C40 VSi2 (P6422); GGA-PBE; electronic density of states near the Fermi level (within about 0.2 eV): 0.576 states/eV per atom
Cu; GGA-PBEsol; mean atomic volume: 11.2 A^3/atom [measured: volume = 11.83 Å³/atom (diffraction)]
VLiS2 (C2/m); HSE; magnetic moment per atom: 0.00 μB/atom
PbGe4Si7 (Cm); SevenNet-0 (machine-learned potential); shear modulus (VRH average): 23.91 GPa; aggregate Young's modulus Y (VRH): 63.57 GPa; polycrystalline Poisson's ratio ν (Hill average): 0.329; v_L (polycrystal): 4.761 km s⁻¹; shear sound speed (polycrystalline): 2.402 km s⁻¹; Debye temperature from elastic wave velocities: 281.2 K
Al8Cr4Nd (I4/mmm); GGA-PBE; mean atomic volume: 15.8 A^3/atom
CoBaF4 (Cmc21); r²SCAN; longest Ba bond length in the first coordination shell: 2.821 Å
Hg2CdTe3 (C2), +1.5% uniaxial strain parallel to [100]; GGA-PBE; length of lattice vector a: 8.022 Å; unit-cell parameter b: 4.886 Å; cell length c: 10.51 Å; density ρ: 7.247 g/cc; mean distance to the closest neighbouring atom: 2.742 Å; smallest first-neighbour distance of tellurium: 2.718 Å
ZnCoSe2 (Cm); GGA-PBEsol (remark: doubtful); electronic density of states near the Fermi level (within about 0.4 eV): 0.622 states/eV per atom
tetragonal BaO2 (I4/mmm), +1.5% uniaxial strain along [110]; GGA-PBEsol; E_strained − E_unstrained: 1.374 meV atom⁻¹; uniaxial stress (tension positive): 1.921 GPa
SnZnTi2 (Pmmm), at 6 GPa; GGA-PBEsol; mean atomic volume: 16.0 A^3/atom
thortveitite-type In2Ge2O7 (C2/m), +1.2% uniaxial strain along [001]; HSEsol; theoretical band gap E_g: 3.68 eV [measured: unstrained In2Ge2O7 (C2/m): band gap = 4.43 eV]
Zn2Mg2SeTe3 (Fmm2), -1.5% uniaxial strain parallel to [100]; HSE06@PBE; theoretical band gap E_g: 2.26 eV
CuMgO2 (Amm2), lattice fixed to that of MgSnO2; DFT-LDA; magnetic moment per atom: 0.00 μB/atom
CSi7 (Amm2), -1.2% biaxial strain in the (100) plane; GFN1-xTB (tight binding); mean atomic volume: 18.8 A^3/atom
AlTaO4 (P-1), P-1 order with 53% unlike pairs; r²SCAN (remark: doubtful: it includes the strain energy of another functional's geometry); E_form: -3.18 eV atom⁻¹
wurtzite ZnS (P63mc), +1% biaxial strain in the (10-10) plane; PET-OMat-S (machine-learned potential); E_strained − E_unstrained: 1.631 meV atom⁻¹; average in-plane stress (tensile positive): 1.295 GPa
AgO4I (I-42m); DFT-LDA (remark: doubtful: the gap is so narrow that the bands may be crossed or inverted); theoretical band gap E_g: 0.12 eV [measured: AgO4I (I41/a): band gap = 1.69 eV (direct)]
SnPbNF, 2D form, biaxial in-plane strain ε = -1.2%; GGA-PBE; CBM depth below vacuum: 4.94 eV
Cu2FeSnSe4 (I-42m), +1.5% biaxial strain in the (001) plane, other dimensions held; GGA-PBEsol; mean distance to the closest neighbouring atom: 2.424 Å; smallest first-neighbour distance of selenium: 2.382 Å; longest Se bond length in the first coordination shell: 2.667 Å
ordered Sn0.4375Si0.5625 (R3m), under biaxial strain of -3% in the (0001) plane; SevenNet-l3i5 (machine-learned potential); E_strained − E_unstrained: 15.75 meV atom⁻¹; average in-plane stress (tensile positive): -3.220 GPa
V3MnLi2O8 (R3m), at 2 GPa; GGA-PBE; magnetic moment per atom: 0.57 μB/atom
AlNiIrCo (Pmmm); GGA-PBEsol; density ρ: 11.66 g/cc; mean distance to the closest neighbouring atom: 2.559 Å; length of lattice vector a: 3.585 Å; unit-cell parameter b: 3.652 Å; cell length c: 3.663 Å; average Ir-site bond length (12 nearest neighbors): 2.569 Å
cubic ZrBaO3 (Pm-3m); HSE06@PBE; theoretical band gap E_g: 4.98 eV [measured: band gap = 5.3 eV (cubic perovskite)]
cubic antiperovskite Sr3NBi; HSEsol; theoretical band gap E_g: 0.90 eV [measured: band gap = 0.89 eV (powder, diffuse reflectance)]